Simulation summary

## α-CsSnI3 (Pm-3m), -1.6% uniaxial strain along [001]
DFT-PBEsol results
V/N: 46 A^3/atom
experiment: unstrained CsSnI3 (Pnma): volume = 43.59 Å³/atom (300 K, diffraction)

## trigonal ordered In0.5Al0.5Sb (P3m1)
HSE06@PBE results
calculated band gap: 1.0 eV

## tetragonal MoNbW2 (P4mm)
DFT-PBEsol results
elastic Debye temperature θD: 384.9 K

## monoclinic AlAs4GaIn2 (Pm), ε_biax = +2.25% in the (010) plane
PBEsol+D3 results
V/N: 26 A^3/atom